Calculated properties

Au-Ag-Sn compound Au3Ag2Sn2 [#12], (110) surface, 7.6 Å slab | HSE06 (remark: doubtful: the cells may differ in a second way, such as a distortion that only some of them made, so their differences needn't come from the stated change) | DOS near EF (about ±0.2 eV) 0.262 states/eV per atom
K2Sb2SeTe3 [#1], neutral Se-on-Sb antisite defect (site 1 of 2), supercell of 32 atoms | HSE06 | computed largest eigenvalue gap in the neighborhood of the Fermi level 0.731 eV | computed E_gap (HOMO-LUMO) 0.638 eV | net magnetic moment of the simulation cell (spin only) 1 μB | maximum atom-resolved spin moment 0.265 μB
Sc2In3N5 [R3m] | HISS | computed smallest valence-to-conduction band gap at the same k-point 2.408 eV | hole effective mass (harmonic mean over directions) 0.623 m_e
Cs2PuO2Cl4 [C2/m] | PBEsol | magnetization M 0.22 μB per atom
Cu3Ag2Al4 [Imm2] | PET-OMat-S (machine-learned potential) | E_f -0.08 eV per atom
Ra2Sn [Fm-3m], (311) surface, 10.2 Å film | r2SCAN+SOC | DOS near EF (about ±0.2 eV) 0.923 states/eV per atom
Cs2Pd3S4 [Fmmm], (110) surface, 8.1 Å film | PBEsol | specific surface energy 0.84 J/m2
Hg3ZrSe2Br6 [#14] | HSE06 | unit-cell edge length a 7.228 Å | unit cell dimension b 7.796 Å | cell parameter along the c axis 13.73 Å | theoretical density 5.710 g/cm3 | average nearest-neighbor distance 2.583 Å | conventional unit cell angle β 90.24 deg [experimental value: a = 7.02, c = 13.51 Å (diffraction, on the paper's own axes); Hg3ZrSe2Br6 (phase not stated): density 6.16 g/cm³ (calculated from lattice parameters, X-ray density)]